{"compound": "rock-salt holmium(III) nitride", "experiment": "volume 14.44 Å³/atom (diffraction)", "method": "DFT-PBEsol", "volume [Å³ per atom]": 14}
{"compound": "chalcopyrite magnesium silicon diphosphide", "system": "using the r²SCAN-relaxed structure", "experiment": "band gap 2.03 eV (chalcopyrite)", "method": "evGW0", "calculated band gap [eV]": 2.4}